SnLa<sub>3</sub> [Pm-3m] by PET-MAD-S 1.6 (machine-learned potential) => bulk modulus K 44 GPa
Ge<sub>4</sub>SSe<sub>7</sub> [C2] by r²SCAN => mean atomic volume 27.7 Å3/atom
L10 PdFe [P4/mmm] by PET-OMat-S (machine-learned potential) => G<sub>H</sub> 74.47 GPa, VRH-averaged elastic modulus E 189.9 GPa, single-crystal elastic constant C11 267.5 GPa, single-crystal elastic constant C12 32.17 GPa, single-crystal elastic constant C13 111.3 GPa, single-crystal elastic constant C33 228.6 GPa
wurtzite SiGe, -2.25% axial strain along [1-100] at fixed cross-section by Tersoff (force field) (remark: without LO-TO splitting) => highest optical phonon frequency at Γ 466 cm^-1 [experiment: Si0.5Ge0.5 (diamond-type random alloy, Fd-3m): highest zone-centre phonon 490 cm⁻¹ (film, 300 K, Raman scattering)]